r²SCAN run on SmTlPb₂ (Cmcm) finished: average volume per atom = 30 Å³/atom
r2SCAN+rVV10 run on Tl₅SmTe₄ (P1̄) finished: average volume per atom = 33 Å³/atom
r2SCAN+rVV10 run on NaLiB₂O₄ (R3) finished: average volume per atom = 10 Å³/atom
r2SCAN+rVV10 run on CsBi (P2₁/c) finished: average volume per atom = 49 Å³/atom
r²SCAN run on Zn₂GeON₂ (Cmc2₁) finished: average volume per atom = 11 Å³/atom
r2SCAN+U run on MnO (Cmc21) finished: average volume per atom = 13 Å³/atom [expt.: MnO (Fm-3m): volume 10.99 Å³/atom (diffraction)]
r²SCAN run on RePt₃ (R3̄m) finished: average volume per atom = 15 Å³/atom
r²SCAN run on Zr3Pt (I-42m) finished: average volume per atom = 21 Å³/atom